Computed values

Formula	Symmetry	Theory	Remark	Top optical phonon [cm⁻¹]	measured
wurtzite HgS	P63mc	PBEsol	without LO-TO splitting	284	HgS (P3121): highest zone-centre phonon = 342 cm⁻¹ (Raman and infrared spectroscopy)